formula & space group & system & theory & remark & result & lab value \\
\hline
ordered Sr0.6Ca0.4O & C2/m & neutral vacancy on the O sublattice (next to 1 Ca and 5 Sr), 30-atom cell & LDA & - & net μ_spin per cell 0.046 Bohr magnetons; largest atomic spin magnetic moment 0.002 Bohr magnetons & - \\
RhCo4 & Immm & (010) surface, 3.5 Å film & PBEsol & - & E_surf 2.72 J m⁻² & - \\
Zn2SeTe & Pmn21 & - & PBEsol & - & mean atomic volume 25.1 Å³/atom & - \\
Ca4SnPbO8 & P2/m & - & PBE & - & bulk modulus B0 110 GPa & - \\
t-zirconium(IV) oxide(100) surface & - & 10.8 Å film & MACE-MPA-0 (machine-learned potential) & - & E_surf 0.81 J m⁻² & ZrO2 (tetragonal, P42/nmc): mean surface energy 0.9 J/m² (powder, nanostructure, surface enthalpy, nanocrystalline, area from XRD crystallite size, oxide melt solution calorimetry) \\
ordered Hf0.5Ti0.5O2 & P21212 & - & vdW-DF-cx & doubtful: it includes the strain energy of another functional's geometry & ΔHf -3.51 eV per atom & Hf0.5Ti0.5O2 (orthorhombic alpha-PbO2 type, disordered, Pbcn): formation enthalpy -3.513 eV/atom (powder, 298 K, oxide-melt solution calorimetry with tabulated oxide enthalpies) \\
antimony arsenide & R3m & - & AM05 & doubtful & DOS within ~0.2 eV of EF 0.058 states/eV per atom & - \\
TiPtSe4 & P-3m1 & Sc incorporated on the Ti sublattice, 1 in 4 & rev-vdW-DF2 & - & DOS within ~0.4 eV of EF 0.235 states/eV per atom & - \\
InSc2N3(001) surface & Immm & 9.6 Å film & LDA & - & ionisation energy 4.12 eV & - \\
RuRhAl2 & P4/mmm & - & SevenNet-0 (machine-learned potential) & - & mean atomic volume 13.6 Å³/atom & - \\
ordered Ge1.5Si1.5C & P3m1 & Al incorporated on the Si sublattice (site 2 of 3), 1 in 12 & PBEsol & - & length of lattice vector a 3.413 angstrom; c 12.21 angstrom; average distance from the dopant site to its 3 nearest neighbors 2.097 angstrom; atomic volume change ΔΩ/Ω0 1.236 % & - \\
W3Mo4 & R3m & - & PBEsol & doubtful & DOS within ~0.4 eV of EF 0.567 states/eV per atom & - \\